DFT results

Ti₂AlSb₃ (space group No. 115) | r2SCAN | formation energy: -0.41 eV/atom
CuPt₅S₈ (space group No. 216) | PBEsol | formation energy: -0.38 eV/atom
Sr3Ti2O6 (space group I4/mmm) | r2SCAN+rVV10 | formation energy: -3.22 eV/atom
ZrNb₃Al₂C₂ (space group No. 8) | r2SCAN | formation energy: -0.66 eV/atom
Ba₇ZnW₈O₃₂ (space group No. 1), non-spin-polarized | B3LYP | formation energy: -2.79 eV/atom
Nd5Ge3C (space group P63/mcm) | r2SCAN | formation energy: -0.73 eV/atom
BaAl₂Si₂ (space group No. 164) | r2SCAN | formation energy: -0.34 eV/atom
Sr₂Rh₃Sn (space group No. 166) | r2SCAN | formation energy: -0.50 eV/atom
Mg2ScO3 (space group Immm) | r2SCAN | formation energy: -2.87 eV/atom
Mg₁₈Zn₈FeO₂₇ (space group No. 12) | r2SCAN | formation energy: -2.48 eV/atom
Tl2Hf5N3 (space group R-3m) | r2SCAN | formation energy: -1.16 eV/atom
TiSn(BO₃)₂ (space group No. 148) | r2SCAN+rVV10 | formation energy: -2.55 eV/atom
LuInO3 (space group Pba2), no spin | HSE06 | formation energy: -2.64 eV/atom
Sc8As4Se3 (space group C2/m) | PBEsol | formation energy: -1.45 eV/atom
Al₂Se₃ (space group No. 9) | r2SCAN+rVV10 | formation energy: -0.99 eV/atom [experimental value: formation enthalpy = -569 kJ/mol, or -1.18 eV/atom (298 K, thermochemical tables)]
SrO₂ (space group No. 139) | HSE06 | formation energy: -1.90 eV/atom [experimental value: formation enthalpy = -633.4 kJ/mol (298 K)]
Ac₃Al₅O₁₂ (space group No. 230) | HSE06 | formation energy: -3.23 eV/atom
Ti₂Si (space group No. 140) | LDA | formation energy: -0.72 eV/atom
YMn₂Si₂ (space group No. 139) | r2SCAN | formation energy: -0.63 eV/atom
Zr₃AuN (space group No. 63) | r2SCAN | formation energy: -1.15 eV/atom
ordered Hg₀.₁₂₅Cd₀.₈₇₅In₂Br₄ (space group No. 12) | HSEsol | formation energy: -0.78 eV/atom
Ti₆NbRh₅ (space group No. 71) | r2SCAN | formation energy: -0.73 eV/atom
Ni₁₆Ti₇MoO₃₂ (space group No. 215) | HSE06 | formation energy: -2.15 eV/atom
epsilon-InSe (space group No. 187) | r2SCAN+rVV10 | formation energy: -0.65 eV/atom [experimental value: InSe (phase not stated): formation enthalpy = -118 kJ/mol, or -0.6115 eV/atom (powder, 298.15 K, uncertainty 13 kJ/mol, auxiliary data not documented, oxygen combustion calorimetry)]